Computed values

Mg3CdTe2S2 [Cmm2] | DFT (LDA) | K0: 50 GPa
AuLuSSe [#166] | DFT-PBEsol | volume: 21.6 Å^3/atom
Pb5Sb2OTe [#123] | N12 | K0: 47 GPa
Co3VS4 [#215], at the lattice parameters of VCo3Se4 | DFT-r2SCAN | softest optical mode frequency at q = 0 (negative if unstable): 119.5 cm⁻¹
InAuNiPd [#47], under biaxial strain of -1% in the (001) plane | rev-vdW-DF2 | calculated E_gap: 0.00 eV
gallium tantalate [#109] | DFT-r2SCAN | volume: 10.8 Å^3/atom
RbKSe6 [C2/m] | DFT (LDA) | calculated E_gap: 0.00 eV
PNO2Cl6 [#12] | rVV10 | volume: 21.1 Å^3/atom
Ga5N2As3 [#160] | DFT-PBEsol (remark: without LO-TO splitting) | ω_max(Γ): 581 cm⁻¹
MgCaSe2 [#160] | GLLB-SC | hole effective mass mh* harmonically averaged over directions: 0.523 m0
LaGeN2F [Cmcm], -2.4% uniaxial strain along [100], other dimensions held | GW (G0W0@r²SCAN) | calculated E_gap: 2.85 eV
AlGa2BP4 [#38] | DFT-r2SCAN | softest optical mode frequency at q = 0 (negative if unstable): 90.36 cm⁻¹
AlAg [#6] | DFT (LDA) | volume: 15.7 Å^3/atom [measured: AlAg (R-3m): volume 17.18 Å³/atom (diffraction)]
HgTlAlSeTe3 [P1] | DFT-PBEsol (remark: doubtful: the gap is so narrow that the bands may be inverted) | electron effective mass: 0.16 m0
Mg4RbP2As [#123] | DFT-r2SCAN | E_form: -0.79 eV atom⁻¹
magnesium orthosilicate [#164], -1.2% [1-100] uniaxial strain | DFT-r2SCAN | mean lateral strain ε_lat: 0.315 %
AlGa3P2As2 [#156], +0.8% [1-100] uniaxial strain | DFT-r2SCAN | softest optical mode frequency at q = 0 (negative if unstable): 53.75 cm⁻¹ | mean clamped-ion dielectric constant: 9.519 | polarization-averaged long-wavelength refractive index: 3.085
BaYPd2Ga2 [P-3m1] | optB88-vdW | mean density of states in a window of roughly ±0.2 eV centred on EF: 0.721 states/eV per atom
Ca4La3YZn4 [Cm] | HISS+SOC | volume: 31.2 Å^3/atom
cinnabar CdTe [P3121] | Stillinger-Weber (force field) | volume: 32.1 Å^3/atom [measured: CdTe (F-43m): volume 34.01 Å³/atom (diffraction)]
AlB2P2As [#119] | SevenNet-l3i5 (machine-learned potential) | Voigt–Reuss–Hill shear modulus: 62.53 GPa | Young's modulus E in the Hill approximation: 162.9 GPa | C11: 235.9 GPa | C12: 68.07 GPa | C13: 103.7 GPa | C33: 212.8 GPa
Cd2Cu2Ba3As4 [#164] | PBEsol+D3(BJ) (remark: doubtful: the gap is so narrow that the bands may be crossed or inverted) | calculated direct band gap: 0.261 eV
ZnPd2CaSr [#44] | PET-OMat-S (machine-learned potential) (remark: without LO-TO splitting) | ω_max(Γ): 182 cm⁻¹
In3GaS2Te4 [P1] | DFT (LDA) (remark: doubtful: it includes the strain energy of another functional's geometry) | mixing enthalpy with respect to Cc Ga2STe2 and Cc In2STe2: 2.558 meV atom⁻¹